{"formula": "tetragonal CaNi2Si2N", "sg": "I4/mmm, #139", "xc": "PBEsol", "density of states within about 0.2 eV of the Fermi level [states/eV per atom]": 0.307, "shear modulus (Hill average) [GPa]": 57.23, "Young's modulus (Hill average) [GPa]": 151.5, "elastic constant C11 [GPa]": 160.8, "elastic constant C12 [GPa]": 112.0, "elastic constant C13 [GPa]": 119.5}
{"formula": "Te2SeSO8", "sg": "Cm", "case": "+1% biaxial strain in the (010) plane", "xc": "r²SCAN", "longest distance from Se to its first shell of neighbours [Å]": 1.721, "strain normal to the (010) plane [%]": -0.090}
{"formula": "Sr4SnPbO8", "sg": "C2/m", "case": "on the lattice of Sr4TiSnO8", "xc": "PBEsol", "mean distance to the nearest neighbour [Å]": 2.118, "mean distance from the Pb site to its 6 nearest neighbours [Å]": 2.090}
{"formula": "tetragonal KNa2CuO2", "sg": "I4/mmm, #139", "xc": "r²SCAN", "formation energy [eV per atom]": -1.23}
{"formula": "tetragonal Zr2N", "sg": "P4_2/mnm, #136", "xc": "PBEsol", "volume [Å³ per atom]": 15.7}
{"formula": "MnP-type NiSi", "sg": "Pnma, #62", "case": "-1% (100) biaxial strain", "xc": "LDA", "volume [Å³ per atom]": 11.5, "experimental value": "unstrained NiSi (Pnma): volume = 12.15 Å³/atom (diffraction)"}
{"formula": "tetragonal InBi2O4Br", "sg": "P4/mmm, #123", "xc": "HSE06", "calculated smallest direct gap [eV]": 3.131}
{"formula": "NbTaMo4", "sg": "Cmmm", "xc": "r²SCAN", "resistivity at 300 K [μΩ cm]": 4.4}